First-principles data

[PET-MAD-S 1.6 (machine-learned potential)] Zn2PbSiSbP3 in P1 (remark: without LO-TO splitting): top zone-centre optical mode = 431 cm⁻¹
[DFT (PBEsol)] GeO2 in I-4m2: calculated smallest direct gap = 3.695 eV [experimental value: GeO2 (rutile, P42/mnm): band gap 4.68 eV]
[DSH+SOC] SrAl2Po4 in I422: calculated energy band gap = 1.02 eV
[PET-MAD-S 1.6 (machine-learned potential)] LiBiCl6 (lithium bismuth chloride) in P312: bulk modulus K = 16 GPa
[DFT (PBEsol)] AgAuCdSiS4 in I-4: cell volume per atom = 21.4 Å^3/atom
[DFT-LDA] InGa2AlSb4 (indium gallium aluminum antimonide) in R3m: bulk modulus K = 53 GPa
[HSE06+D3(BJ)] SbO2At in Cmcm, -2% biaxial strain in the (001) plane: density of electronic states g(E) within roughly 0.2 eV on either side of the Fermi level = 0.136 states/eV per atom, energy relative to the unstrained structure = 11.44 meV/atom, mean in-plane stress σ∥ (positive = tensile) = -4.849 GPa
[r2SCAN meta-GGA] Sr4PbTe5 in I4/m: highest phonon frequency at q = 0 for the cell used in the calculation = 127.0 cm⁻¹
[DFT (PBEsol)] In4Te3 (indium telluride) in R-3m: theoretical density = 6.770 g cm⁻³, average nearest-neighbour interatomic distance = 3.049 Å, cell parameter a = 4.299 Å, cell length c = 38.72 Å, mean distance between the In site and its first-shell neighbors = 3.083 Å
[DFT (PBEsol)] SnSi7 (tin silicide) in Cm (remark: without LO-TO splitting): top zone-centre optical mode = 499 cm⁻¹
[rVV10] intermetallic SrNiCuAl in R3m: ΔEf = -0.32 eV per atom
[PBEsol+SOC] Sr2Cr3As2O2 in I-4m2, -3% biaxial strain in the (001) plane: density of electronic states g(E) within roughly 0.2 eV on either side of the Fermi level = 0.569 states/eV per atom, maximum spin magnetic moment on a single atom = 3.154 μB, max. abs. orbital moment on a single atom = 0.038 μB [experimental value: unstrained Sr2Cr3As2O2 (I4/mmm): ordered moment 2.19 μB (for Cr, 4 K, neutron powder diffraction)]